DFT results

1. GeHfSn₂O₈ in P4̄m2: MACE-MPA-0 (machine-learned potential) formation energy from the elements -1.98 eV atom⁻¹
2. MgTi2O4 in Cmcm: DFT (PBE) formation energy from the elements -2.80 eV atom⁻¹
3. HfTi2NiSi4 in Pm: DFT (PBEsol) formation energy from the elements -0.60 eV atom⁻¹
4. SnSb in I4̄m2: DFT (PBEsol) formation energy from the elements 0.00 eV atom⁻¹
5. wurtzite AlP in P6₃mc: DFT (PBEsol) formation energy from the elements -0.57 eV atom⁻¹; vs measured: AlP (F-43m): formation enthalpy = -166.5 kJ/mol (single crystal, 298 K)
6. β-Si₃N₄: DFT (PBE) (remark: doubtful) formation energy from the elements -1.10 eV atom⁻¹; vs measured: formation enthalpy = -828 kJ/mol (powder, 298.15 K, fluorine combustion calorimetry)
7. Ag12AlSiSb2 in Fmm2: rSCAN (remark: doubtful: it includes the strain energy of another functional's geometry) formation energy from the elements 0.09 eV atom⁻¹
8. AlIn3Ga2N6 in P1: DFT-LDA (remark: doubtful: it includes the strain energy of another functional's geometry) formation energy from the elements -0.57 eV atom⁻¹
9. rock-salt ZrN in Fm3̄m: DFT-LDA formation energy from the elements -2.27 eV atom⁻¹; vs measured: formation enthalpy = -365.3 kJ/mol (fcc metal lattice, 298 K)
10. GeSi5 in Imm2: DFT (PBE) (remark: doubtful: it includes the strain energy of another functional's geometry) formation energy from the elements 0.02 eV atom⁻¹
11. Ge2TeSe, sheet: PET-MAD-S 1.6 (machine-learned potential) (remark: doubtful: it relaxed to a cell whose proportions differ from the given one's by over 8%) formation energy from the elements -0.04 eV atom⁻¹
12. NbWHfTiO8 in Pm: DFT (PBE) (remark: doubtful: it includes the strain energy of another functional's geometry) formation energy from the elements -2.65 eV atom⁻¹
13. CdSnP₂ chalcopyrite: PBE+D3 formation energy from the elements -0.15 eV atom⁻¹; vs measured: formation enthalpy = -89.8 kJ/mol, or -0.233 eV/atom
14. Zn₃HgS₄ in P4̄3m: PET-OMat-S (machine-learned potential) formation energy from the elements -0.63 eV atom⁻¹
15. TiCo₂Al₂ in I4mm: DFT (PBEsol) formation energy from the elements -0.52 eV atom⁻¹
16. tetragonal KHF₂: r2SCAN meta-GGA formation energy from the elements -2.42 eV atom⁻¹; vs measured: formation enthalpy = -928.4 kJ/mol, or -2.406 eV/atom (298 K)
17. B11 ZrAg in P4/nmm: rev-vdW-DF2 (remark: doubtful: it includes the strain energy of another functional's geometry) formation energy from the elements -0.15 eV atom⁻¹
18. TaW₂ZrSe₅S₃ in Pm: DFT-LDA (remark: doubtful: it includes the strain energy of another functional's geometry) formation energy from the elements -0.88 eV atom⁻¹
19. Mo₃S₅Se in Cm, freestanding sheet, layer number N = 1: DFT-LDA (remark: doubtful: it includes the strain energy of another functional's geometry) formation energy from the elements -1.03 eV atom⁻¹
20. CsSrI₂Cl in Pm: PET-OMat-S+D3(BJ) (machine-learned potential) formation energy from the elements -2.14 eV atom⁻¹
21. ZnHgTe2 in R3m: DFT (PBE) formation energy from the elements -0.29 eV atom⁻¹
22. Mn₂FeSn in Ama2: MACE-MPA-0 (machine-learned potential) formation energy from the elements 0.08 eV atom⁻¹
23. Y4SO5 in P21212: MACE-MPA-0 (machine-learned potential) formation energy from the elements -3.30 eV atom⁻¹
24. In₅GaPSb₂As₃ in Cm: WC formation energy from the elements -0.15 eV atom⁻¹
25. PbSi2Ge3 in Cm: DFT (PBEsol) formation energy from the elements 0.18 eV atom⁻¹
26. Al₂NP in P3m1: RPBE+D3 (remark: doubtful: it includes the strain energy of another functional's geometry) formation energy from the elements -0.68 eV atom⁻¹
27. Hf₂ZrS₂Se₂Te₂ in C2: vdW-DF-cx (remark: doubtful: it includes the strain energy of another functional's geometry) formation energy from the elements -1.28 eV atom⁻¹
28. CuSnO₂ in P4mm: DFT-LDA (remark: doubtful: it includes the strain energy of another functional's geometry) formation energy from the elements -1.08 eV atom⁻¹
29. Al₂CS in P3m1: DFT (PBE) formation energy from the elements -0.47 eV atom⁻¹
30. HfMoN₂ in P6̄m2: MACE-MPA-0 (machine-learned potential) formation energy from the elements -0.93 eV atom⁻¹
31. W₃MoS₈ in Cm: r2SCAN+rVV10 (remark: doubtful: it includes the strain energy of another functional's geometry) formation energy from the elements -0.99 eV atom⁻¹
32. KLaHf₂O₆ in I4̄2m: DFT (PBEsol) formation energy from the elements -3.29 eV atom⁻¹